First-principles data

With GLLB-SC, we obtain for Y6WS12 in R-3, no. 148 a calculated E_gap of 1.30 eV.

With MVS, we obtain for V3Ru2 in P4/mmm (+2% biaxial strain in the (110) plane, other dimensions held) an average DOS within approximately ±0.2 eV of the Fermi level of 1.207 states/eV per atom.

With BEEF-vdW, we obtain for LiO2I in P4_2/ncm, no. 138 a volume per atom of 15.5 Å³/atom.

Calculations on Ba2DySbO6 in Fm-3m with r2SCAN meta-GGA yield a volume per atom of 15.1 Å³/atom. In the lab, it shows a volume of 14.98 Å³/atom (diffraction).

With r2SCAN meta-GGA, we obtain for K2MgBr2Cl2 in I4/mmm, no. 139 an electron effective mass of 0.38 m_0.

Calculations on IrMn in P4/mmm (+1.5% biaxial strain in the (001) plane) with GGA-PBEsol yield an average DOS within approximately ±0.4 eV of the Fermi level of 0.992 states/eV per atom, a largest atomic spin magnetic moment of 2.185 Bohr magnetons, an orbital contribution to the magnetic moment of the most magnetic element of 0.067 Bohr magnetons, a strain energy per atom of 6.961 meV atom⁻¹ and a ⟨σ_∥⟩ (tension positive) of 5.558 GPa.

With GGA-PBEsol, we obtain for Ta6W5Al in Immm an E_f of -0.10 eV/atom.

With DFT-LDA, we obtain for NbVBr6 in P-31m, no. 162 a volume per atom of 25.6 Å³/atom.

Calculations on NbGe2 in Pnma, no. 62 with r2SCAN meta-GGA yield an E_f of -0.25 eV/atom. As measured, NbGe2 (P6222) has a formation enthalpy of -20.8 kcal/mol, or -0.301 eV/atom (298 K).

Calculations on NbMoTe4 in P-3m1 (+1% biaxial strain in the (0001) plane) with r2SCAN+rVV10 yield an out-of-plane strain ε_⊥ for the (0001) orientation of -0.717 %.

Calculations on Pb2Cr3As2O2 in I-4m2, no. 119 (-1% biaxial strain in the (001) plane) with r2SCAN meta-GGA (remark: doubtful: it relaxed to a cell whose proportions differ from the given one's by over 8%) yield an average DOS within approximately ±0.2 eV of the Fermi level of 0.375 states/eV per atom, a spin polarization near the Fermi level of 31.90 %, a largest atomic spin magnetic moment of 3.493 Bohr magnetons, a strain energy per atom of 1.567 meV atom⁻¹ and a ⟨σ_∥⟩ (tension positive) of -1.321 GPa.

Calculations on Pt2PbGa2 in P6_3/mmc, no. 194 with HSE06 hybrid DFT yield a calculated E_gap of 0.00 eV.